Simulation summary

SrV₂AgO₆ in Cmmm | r²SCAN | net magnetic moment μ 0.10 μB/atom
MgO, -1.5% biaxial strain in the (111) plane | HSE06@PBE | computed bandgap 6.73 eV; vs measured: unstrained MgO (rock salt, Fm-3m): band gap = 7.83 eV